BN in F-43m, +1.2% uniaxial strain along [001]; HISS; calculated smallest direct gap: 11.58 eV; energy relative to the unstrained cell: 2.091 meV/atom; uniaxial stress, positive in tension: 9.742 GPa; vs experiment: BN (hexagonal (layered), P63/mmc): smallest direct gap = 6.42 eV (film, 300 K, photocurrent excitation spectroscopy)
Co2Si2Ge in P-3m1; DFT (PBEsol); lowest optical phonon at the zone centre (negative if imaginary): 156.9 cm⁻¹; resistivity from phonons at 300 K (in the basal plane): 29.75 μΩ cm; resistivity from phonons at 300 K (along c): 47.46 μΩ cm; electron-phonon coupling constant λ: 0.237; electrons' mean free path at 300 K: 7.883 nm
AgBTeSe in I2₁2₁2₁, no. 24; r2SCAN meta-GGA; volume: 21.6 Å³/atom
Cu₂MgGeSe₄ in I4̄2m, no. 121; r2SCAN meta-GGA; lowest optical phonon at the zone centre (negative if imaginary): 60.40 cm⁻¹; mean lattice thermal conductivity at 300 K: 4.923 W/(m K); lattice thermal conductivity across the c axis at 300 K: 5.130 W/(m K); lattice thermal conductivity along the c axis at 300 K: 4.509 W/(m K); mean lattice thermal conductivity at 300 K with a single isotope of each element: 4.979 W/(m K)
RbSrCO₃F in P6̄m2, no. 187, ε_biax = +1% in the (101̄0) plane; DFT (PBEsol) (remark: without LO-TO splitting); highest zone-center phonon frequency: 1434 cm-1
In4Se3S in R3m; r²SCAN+D3(BJ); volume: 28.7 Å³/atom
potassium hexafluoroantimonate in R3̄, no. 148; SevenNet-0 (machine-learned potential) (remark: without LO-TO splitting); highest zone-center phonon frequency: 607 cm-1
Be2Mg3Se5 in R3m; r2SCAN meta-GGA; calculated smallest direct gap: 3.355 eV
Ga₂SSe₂ in Imm2, no. 44, under biaxial strain of +2% in the (001) plane, other dimensions fixed; HSE06 hybrid DFT; calculated band gap: 2.35 eV
Cu₄Si₂Te₅S in Cm, no. 8; PET-OMat-S (machine-learned potential); bulk modulus: 55 GPa
TiMnRhSi in F4̄3m, no. 216; SCAN; formation energy: -0.83 eV/atom
BaNiIn in P6₃/mmc, no. 194; DFT (PBEsol); volume: 27.3 Å³/atom
LiTaPtCd in F4̄3m, no. 216; rSCAN; mean electron effective mass: 1.62 m_e
h-BN-type magnesium oxide; PBEsol+D3; volume: 10.9 Å³/atom; vs experiment: MgO (Fm-3m): volume = 9.34 Å³/atom (296 K, diffraction)
Hf₂GaN in P6₃/mmc, no. 194, under uniaxial strain of +1.5% in the [11̄00] direction; HISS (remark: doubtful); density of states within about 0.2 eV of the Fermi level: 0.255 states/eV per atom
LaAgCuAl₃ in P6̄m2, no. 187; PET-MAD-S 1.6 (machine-learned potential); bulk modulus: 85 GPa
Mg₄Sc₄CoNi in Cmmm, no. 65; HSE06 hybrid DFT; net magnetic moment: 0.20 μB/atom
CuPb2As3 in Cc, +1.5% biaxial strain in the (010) plane; SG4; density of states within about 0.4 eV of the Fermi level: 0.274 states/eV per atom
ordered In₀.₄Al₀.₆Sb in Imm2, no. 44; HSE06 hybrid DFT; calculated smallest direct gap: 1.404 eV
HfW₃C₂As₂ in P3m1, no. 156; DFT (PBEsol); density of states within about 0.2 eV of the Fermi level: 0.451 states/eV per atom; shear modulus (Hill average): 72.04 GPa; Young's modulus (Hill average): 195.7 GPa; elastic constant C11: 284.5 GPa; elastic constant C12: 181.9 GPa; elastic constant C13: 204.4 GPa
CdTe in Pmmn; DFT (PBEsol) (remark: without LO-TO splitting); highest zone-center phonon frequency: 168 cm-1; vs experiment: CdTe (F-43m): highest zone-centre phonon = 141 cm⁻¹ (Raman scattering)
CoNiVSi₃ in I2₁2₁2₁, no. 24; r2SCAN meta-GGA; volume: 13.0 Å³/atom
Be3Zn5S5Se3 in P3m1; DFT (PBEsol); elastic constant C13: 45.32 GPa; elastic constant C33: 161.4 GPa; elastic constant C44: 31.53 GPa; Poisson's ratio (Hill average): 0.295; longitudinal speed of sound in a polycrystal: 5.456 km/s; transverse speed of sound in a polycrystal: 2.940 km/s
lead metasilicate in Pm3̄m, no. 221, ε_biax = -3% in the (001) plane; r2SCAN meta-GGA; energy relative to the unstrained cell: 17.33 meV/atom; mean in-plane stress, positive in tension: -9.544 GPa
CrRh₄CuGa₂ in P4/mmm, no. 123, at a pressure of 2.5 GPa; r2SCAN meta-GGA; change in volume: -1.134 %
CsAcSeTe in R3m, no. 160, under uniaxial strain of -2.4% in the [0001] direction; DFT (PBEsol); volume: 40.3 Å³/atom
V4Se4Br3Cl in Cm; r²SCAN+D3(BJ); bulk modulus: 32 GPa
CrTiCN in R3m, no. 160, at a pressure of 7.5 GPa; r²SCAN+SOC; net magnetic moment: 0.62 μB/atom
NbAu3 in P4/mmm; HSE06 hybrid DFT; formation energy: -0.09 eV/atom
ordered Hf₀.₅Zr₀.₅N in I4₁/amd, no. 141; DFT (PBEsol) (remark: without LO-TO splitting); highest zone-center phonon frequency: 522 cm-1
ZnLa3O in Pm-3m; HSE06 hybrid DFT; calculated band gap: 0.00 eV
InGaNAs in R3m, no. 160, ε_biax = -3% in the (0001) plane; MACE-MPA-0 (machine-learned potential); lowest optical phonon at the zone centre (negative if imaginary): 33.94 cm⁻¹